Calculated properties

When CaLa2NbO6 [P21/c] is calculated with PBEsol, the average Nb-site bond length (6 nearest neighbors) is 2.039 Å.
When tetragonal Na2TaBiO6 [P4/mmm, #123] (under uniaxial strain of +2% in the [100] direction, other dimensions fixed) is calculated with PBE, the nearest-neighbor distance averaged over all atoms is 2.175 Å, the shortest Bi–neighbor distance in the first coordination shell is 2.040 Å and the distance from bismuth to the furthest atom in its first coordination sphere is 2.136 Å.
We ran HSE06@PBE on orthorhombic ordered GaP0.5As0.5 [Pmn21, #31] ((001) plane strained biaxially by +2%, remaining dimensions unchanged) and found that its calculated VBM–CBM gap is 1.57 eV. As measured, unstrained GaP0.5As0.5 (alloy, F-43m) has a band gap of 2.0 eV (300 K).
When monoclinic Hf5SnN6 [C2/m, #12] is calculated with LDA, the electronic DOS in a window of about ±0.4 eV centered on the Fermi energy is 0.273 states/eV per atom.
When orthorhombic Ga3PAsSb [Imm2, #44] is calculated with PET-MAD-S 1.6 (machine-learned potential) (remark: without LO-TO splitting), the highest Γ-point phonon frequency is 334 cm-1.
When SrPbTi2O6 [Pmm2] is calculated with r²SCAN, the calculated Eg^dir is 3.239 eV.
When monoclinic GaAl2P3 [Cc, #9] is calculated with HSE06@PBE, the calculated VBM–CBM gap is 2.36 eV.
We ran MACE-MPA-0 (machine-learned potential) on tetragonal LaYGa2O6 [I-42m, #121] (remark: without LO-TO splitting) and found that its highest Γ-point phonon frequency is 698 cm-1.
When antiperovskite Fe3ZnC ((001)-plane biaxial strain: -0.8%) is calculated with PBE, the average volume per atom is 10.7 Å³ per atom.
When Ag2CuSn [Pm] (+3.6% uniaxial strain along [010], other dimensions held) is calculated with LDA, the calculated VBM–CBM gap is 0.00 eV.
We ran PBEsol on delta-hafnium nitride and found that its bulk modulus B0 is 292 GPa. When it is measured, the bulk modulus is 260 GPa.
When ZnGeO3 [C2/c] (+3.6% uniaxial strain along [001]) is calculated with PBE, the average volume per atom is 13.5 Å³ per atom.
When tetragonal CuFePt3Ni3 [P-4m2, #115] is calculated with RPBE, the electronic DOS in a window of about ±0.2 eV centered on the Fermi energy is 0.826 states/eV per atom, the spin polarization near the Fermi level is -40.45 % and the maximum site-projected spin moment is 3.103 μB.
When rhombohedral ordered Si0.5Ge0.5 [R3m, #160] ((11-20)-plane biaxial strain: -1%) is calculated with MACE-MPA-0 (machine-learned potential), the strain energy per atom is 2.245 meV per atom and the mean in-plane stress σ∥ (positive = tensile) is -1.675 GPa.
When rhombohedral ordered In0.75Ga0.25As [R3m, #160] ((0001) plane strained biaxially by +1.6%, remaining dimensions unchanged) is calculated with HSE06, the calculated Eg^dir is 0.239 eV. As measured, unstrained In0.75Ga0.25As (alloy, F-43m) has a band gap of 0.57 eV (13 K, photoluminescence).
We ran rigid-ion Morse (force field) on orthorhombic ordered Mg0.75Zn0.25O [Cmmm, #65] ((001)-plane biaxial strain: -2%) and found that its average volume per atom is 9.2 Å³ per atom.